First-principles data

[DFT-PBEsol] PtSi4C4Sn in P3m1, +1.5% biaxial strain in the (11-20) plane, other dimensions held (remark: without LO-TO splitting): highest zone-center phonon = 855 cm⁻¹
[rev-vdW-DF2] hexagonal BN, applied [1-100]–[0001] shear of +3% (remark: doubtful: the differences between the cells may be largely numerical noise or rounding; without LO-TO splitting): highest zone-center phonon = 1354 cm⁻¹; vs experiment: unstrained BN (hexagonal, AA' stacking, P63/mmc): highest zone-centre phonon 1366 cm⁻¹ (Raman spectroscopy)
[MACE-MPA-0+D3(BJ) (machine-learned potential)] orthorhombic Bi2S3, (100)-plane biaxial strain: +1.5% (remark: without LO-TO splitting): highest zone-center phonon = 297 cm⁻¹
[DFT-PBEsol] Al2Au2SeS3 in C2, #5, same cell size and shape as Ag2Al2SeS3 (remark: without LO-TO splitting): highest zone-center phonon = 410 cm⁻¹
[r2SCAN+D3(BJ)] TiNBr in R-3m, on the lattice of ZrNBr (remark: without LO-TO splitting): highest zone-center phonon = 745 cm⁻¹
[HSE06+D3] 2H-WSe2 in P6_3/mmc, #194, applied [11-20]–[0001] shear of +3% (remark: without LO-TO splitting): highest zone-center phonon = 323 cm⁻¹; vs experiment: unstrained WSe2 (P63/mmc): highest zone-centre phonon 310 cm⁻¹ (resonant Raman scattering)
[DFT-r2SCAN] GaSc2AlN4 in Pmmm (remark: without LO-TO splitting): highest zone-center phonon = 719 cm⁻¹
[DFT-PBEsol] Sn3Rh4Nb4Sb in P-43m, #215, (111)-plane biaxial strain: -1% (remark: without LO-TO splitting): highest zone-center phonon = 233 cm⁻¹
[DFT-PBEsol] AlCuNiNb in F-43m, #216 (remark: without LO-TO splitting): highest zone-center phonon = 289 cm⁻¹
[PET-MAD-S 1.6 (machine-learned potential)] Zr2P2O in C2/m (remark: without LO-TO splitting): highest zone-center phonon = 591 cm⁻¹
[rev-vdW-DF2] NbAsS in Immm, #71 (remark: without LO-TO splitting): highest zone-center phonon = 315 cm⁻¹
[rVV10] Bi2SrO4 in C2/m, #12, uniaxial strain ε = -2% along [001] (remark: without LO-TO splitting): highest zone-center phonon = 626 cm⁻¹
[DFT-r2SCAN] CaSr2BaSe4 in P2/m, #10, [100] axis strained by -3%, remaining dimensions unchanged (remark: without LO-TO splitting): highest zone-center phonon = 193 cm⁻¹
[MACE-MPA-0 (machine-learned potential)] Ir4P4Te3S in R3, #146, (0001)-plane biaxial strain: -1.5% (remark: without LO-TO splitting): highest zone-center phonon = 370 cm⁻¹
[MACE-MPA-0 (machine-learned potential)] CrTiNa2Se4 in P2/m, #10 (remark: without LO-TO splitting): highest zone-center phonon = 236 cm⁻¹
[DFT-HSE06] Pd2Ag2Al in I4/mmm (remark: without LO-TO splitting): highest zone-center phonon = 330 cm⁻¹